How well do first-principles methods describe Cs3Sb2(NO3)3F6 (C2/c)?

Volume. Calculations give 18.11 Å³/atom with r2SCAN meta-GGA. In the lab it is 18.16 Å³/atom (diffraction).